Simulation summary

Formula; Space group; System; Theory; Computed maximum bandgap in the neighbourhood of the Fermi energy [eV]; Computed energy gap between occupied and unoccupied states [eV]; observed
WMoSe2S2; P3m1; As substituting for S (site 2 of 4), 1 in 12; optB86b-vdW; 0.245; 0.000; WMoSe2S2 (alloy, P63/mmc): optical gap = 1.74 eV (nanostructure, UV-Vis absorbance)